First-principles data

At the PET-OMat-S (machine-learned potential) level, trirutile Ta$_2$VO$_6$ (remark: not the ground state) shows a G$_{Hill}$ of 76.15 GPa, a Young's modulus (Voigt–Reuss–Hill average) of 199.0 GPa, an elastic stiffness c11 of 228.6 GPa, an elastic stiffness c12 of 155.3 GPa, an elastic stiffness c13 of 116.6 GPa and an elastic stiffness c33 of 312.2 GPa.
According to SCAN, Pd2AuTl (space group P42/mmc) (remark: doubtful: it includes the strain energy of another functional's geometry) has an E − E(Fm$\bar{3}$m ordering) of 30.64 meV/atom.
According to TM, trigonal Hf$_3$SnS$_5$Se$_3$ (space group P3m1, No. 156) (remark: doubtful: it includes the strain energy of another functional's geometry) has a heat of formation of -1.3 eV atom⁻¹.
According to DFT-r2SCAN, orthorhombic VFeCu$_4$ (space group Cmmm, No. 65) (remark: doubtful) has a magnetization M of 0.0 μB/atom.
At the DFT (LDA) level, tetragonal Co$_2$PtPdSi$_2$ (space group P$\bar{4}$m2, No. 115) shows an electronic DOS in a window of about ±0.2 eV centered on the Fermi energy of 0.555 states/eV per atom.
At the DFT-PBEsol level, L12 Fe$_3$Pt (all spins aligned parallel) shows a cell length a of 3.672 angstrom, a mass density of 12.16 g/cc and an average nearest-neighbour interatomic distance of 2.597 angstrom. As measured, Fe3Pt (Pm-3m) has a = 3.87 Å (diffraction).
According to mBJ, tetragonal Sr$_2$NiWO$_6$ (space group I4/m, No. 87) (+1% [001] uniaxial strain) has a largest local spin magnetic moment μ$_{spin}$ of 1.802 μ_B. In experiments on Sr2NiWO6 (I4/m), the ordered moment is 1.9 μB (for Ni, give or take 0.2, at 1.5 K, by neutron diffraction, on a powder).
At the DFT-r2SCAN level, Mn2Co21B6 (space group Fm-3m) (+1.5% biaxial strain in the (001) plane) (remark: doubtful) shows a mean atomic volume of 10 Å³ per atom.
At the DFT-PBEsol level, EuAg4Sn (space group F-43m) shows a mass density of 9.623 g/cc, an average nearest-neighbour interatomic distance of 2.937 angstrom, a cell length a of 7.855 angstrom and an average of the 16 shortest interatomic distances from the Eu site of 3.293 angstrom.
At the WC level, monoclinic LiLu$_2$NbO$_6$ (space group P2$_1$/c, No. 14) shows a calculated E$_g$^dir of 3.569 eV.
According to mBEEF, tetragonal GdAgOSe (space group P4/nmm, No. 129) has a magnetization M of 1.8 μB/atom.
At the r2SCAN+D3(BJ) level, orthorhombic Si$_4$H$_{11}$NO$_2$Te (space group Pmn2$_1$, No. 31) shows a mass density of 1.880 g/cc, an average nearest-neighbour interatomic distance of 1.506 angstrom, a cell length a of 8.178 angstrom, a unit cell dimension b of 10.37 angstrom, a cell length c of 6.188 angstrom and an average of the 3 shortest interatomic distances from the Si site of 1.695 angstrom.
At the DFT (LDA) level, tetragonal CaMgAuSi$_2$ (space group I$\bar{4}$m2, No. 119) shows an electronic DOS in a window of about ±0.2 eV centered on the Fermi energy of 0.212 states/eV per atom.
At the PET-OMat-S (machine-learned potential) level, K2SrCd2Te4 (space group C2/m) shows a min. optical phonon freq. at Γ (imag. as negative) of 33.05 cm-1.
At the DFT (LDA) level, cubic AgBC$_4$As$_4$ (space group P$\bar{4}$3m, No. 215) shows a hole effective mass (harmonic mean over directions) of 2.240 m₀.
According to DFT-r2SCAN, orthorhombic TiWO$_5$ (space group Pmc2$_1$, No. 26) (remark: doubtful) has a hole effective mass (harmonic mean over directions) of 1.830 m₀.
At the DFT-PBEsol level, rhombohedral Zr$_2$PbB (space group R$\bar{3}$m, No. 166) shows an electronic DOS in a window of about ±0.2 eV centered on the Fermi energy of 0.312 states/eV per atom and a ⟨v$_F$⟩ of 6.023 10⁵ m/s.
At the DFT-HSE06 level, orthorhombic NbCuAl (space group Imma, No. 74) shows a calculated band gap of 0.0 eV.
According to DFT-r2SCAN, orthorhombic Hf$_2$TiCrN$_4$ (space group Imma, No. 74) has a cell length a of 6.152 angstrom, a unit cell dimension b of 6.200 angstrom, a cell length c of 8.749 angstrom, a mass density of 10.21 g/cc and an average nearest-neighbour interatomic distance of 2.164 angstrom.
According to TASK, monoclinic YLuH$_2$O$_2$S$_2$ (space group Pm, No. 6) (under biaxial strain of +2.4% in the (001) plane) has a hole effective mass (harmonic mean over directions) of 1.178 m₀ and a median energy of optical transitions of 8.515 eV.
At the DFT-r2SCAN level, tetragonal LaMn$_2$GeSi (space group I4mm, No. 107) (AFM, alternating (100) planes) (remark: doubtful: it includes the strain energy of another functional's geometry) shows a total energy relative to the ferromagnetically initialized calculation of -221.0 meV per Mn atom.
At the DFT-r2SCAN level, lacunar spinel V$_4$GaS$_8$ (space group F$\bar{4}$3m, No. 216) (under biaxial strain of -0.75% in the (001) plane) shows a mass density of 3.970 g/cc, an average nearest-neighbour interatomic distance of 2.264 angstrom, a shortest Ga nearest-neighbour distance of 2.268 angstrom, a maximum first-shell bond length around gallium of 2.268 angstrom and a (001) out-of-plane strain of 0.613 %.
At the DFT-r2SCAN level, tetragonal Ga$_2$Te$_3$ (space group I4$_1$md, No. 109) (constrained to the Al$_2$Te$_3$ lattice) shows an electron effective mass m* of 0.38 m₀. Experiment gives unstrained Ga2Te3 (α, cubic, F-43m) an electron mass of 0.39 m_e.
At the PET-MAD-S 1.6 (machine-learned potential) level, SnGe8Si3 (space group P3m1) shows a G$_{Hill}$ of 39.60 GPa, a Young's modulus (Voigt–Reuss–Hill average) of 98.82 GPa, an elastic stiffness c11 of 120.9 GPa, an elastic stiffness c12 of 42.62 GPa, an elastic stiffness c13 of 27.84 GPa and an elastic stiffness c33 of 149.6 GPa.